Simulation summary

crystal & symmetry & experiment & method & remark & result \\
\hline
LuScCu2O2Te2 & P4mm, tetragonal & - & PBEsol+U+D3(BJ)-ATM & - & bulk modulus 97 GPa \\
ordered Sn0.6Si0.4 & Imm2, orthorhombic & - & HSE & - & volume 28.5 Å³ per atom \\
Rb2AuH5 & I4mm & - & WC & - & formation energy -0.26 eV per atom \\
Sr2MnI6 & P-31m & - & r²SCAN & - & net magnetic moment 0.56 μB per atom \\
Y2B2O4SeS & Cm & - & GGA-PBEsol & doubtful & hole mass (harmonic mean over directions) 0.759 m_e \\
WCuAl4 & P4/mmm, tetragonal & - & HSE & doubtful: it includes the strain energy of another functional's geometry & formation energy 0.20 eV per atom \\
K2InBr5 & C2 & - & LDA & - & mean electron effective mass 0.51 electron masses \\
NaAgO & Cmme & NaAgO (I-4m2): volume = 17.37 Å³/atom (diffraction) & GGA-PBEsol & - & volume 15.1 Å³ per atom \\